DFT results

HSE12s predicts that Ba2FePbO6 (Fm-3m) (at 9 GPa) (remark: not the ground state) has a magnetic moment of 0.4 μB per atom. DFT (r2SCAN) predicts that Hf₄B₂GeZn (P-6m2) (constrained to the Hf₄C₂GeZn lattice) has a density of states within about 0.2 eV of the Fermi level of 0.504 states/eV per atom. PET-OMat-S (machine-learned potential) predicts that K₂SnI₆ (Fm-3m) has a volume of 45 Å³ per atom. DFT-PBEsol predicts that W₂AuSe₄ (Fd-3m) has a formation energy of 0.1 eV per atom. TASK predicts that TlMgBiI₆ (P312) has an electron effective mass of 0.71 electron masses. DFT-PBEsol predicts that TiTeSe₄O₁₂ (P-1) has a calculated smallest direct gap of 1.925 eV. In experiments on MoIr3 (P63/mmc), the volume is 14.29 Å³/atom (diffraction). revTPSS gives MoIr3 (P63/mmc) a volume of 14 Å³ per atom. HSE12s predicts that LaCuTa₂O₇Cl (P4/mmm) has a magnetic moment of 0.1 μB per atom. DFT (r2SCAN) predicts that IrBiO₄ (C2/c) has a density of states within about 0.4 eV of the Fermi level of 0.554 states/eV per atom. LAK gives Ge₂ZnO₃ (P2₁/m) a calculated band gap of 1.0 eV. DFT (LDA) predicts that Nb₃Si₂ (P4/mbm) (pressurized to 15 GPa) has a calculated band gap of 0.0 eV. DFT-PBEsol gives Ge₃Si₃C₂ (Pmm2) (-3.6% [001] uniaxial strain) a volume of 16 Å³ per atom. DFT-PBEsol predicts that MgHf3N4 (Pm-3m) has a volume of 11 Å³ per atom. DFT-PBEsol gives CdZr₃O (Cmcm) an elastic Debye temperature of 372.1 K. DFT (r2SCAN) gives Tl2RhF6 (Fm-3m) (-2% uniaxial strain along [110]) a volume of 17 Å³ per atom. DFT-PBEsol predicts that ZnTl₃AsSe₄ (P1) (+1% (001) biaxial strain, out-of-plane dimension fixed) has an energy relative to the unstrained cell of 1.049 meV/atom and a mean in-plane stress, positive in tension of 0.633 GPa. WC predicts that Sr3Zn4Si2 (C2/m) (at 1.5 GPa) has a volume of 23 Å³ per atom. SevenNet-l3i5 (machine-learned potential) predicts that Mg₂Al (P2₁/m) has a formation energy of 0.0 eV per atom. hybrid DFT (HSE06) predicts that La₂Au₆Al (P-3m1) has an elastic constant C44 of 30.95 GPa, a Poisson's ratio (Hill average) of 0.390, a longitudinal speed of sound in a polycrystal of 3.131 km/s, a transverse speed of sound in a polycrystal of 1.329 km/s and an elastic Debye temperature of 160.2 K. DFT-PBEsol predicts that Ga₇AlP₄Bi₄ (R3m) has a volume of 26 Å³ per atom. DFT (r2SCAN) gives AgIn₄AlSe₈ (P-42m) an electron effective mass of 0.16 electron masses. DFT-PBEsol predicts that CaYZn₂Ga₄ (Amm2) has a formation energy of -0.5 eV per atom. DFT (r2SCAN) predicts that ZrPt6Ag (P4/mmm) (+1.2% biaxial strain in the (001) plane) has a volume of 16 Å³ per atom. DFT-PBEsol predicts that Pt₂GeSn (Fdd2) has a density of states within about 0.4 eV of the Fermi level of 0.401 states/eV per atom, a shear modulus (Hill average) of 42.55 GPa, a Young's modulus (Hill average) of 116.8 GPa, a Poisson's ratio (Hill average) of 0.372, a longitudinal speed of sound in a polycrystal of 3.991 km/s and a transverse speed of sound in a polycrystal of 1.799 km/s.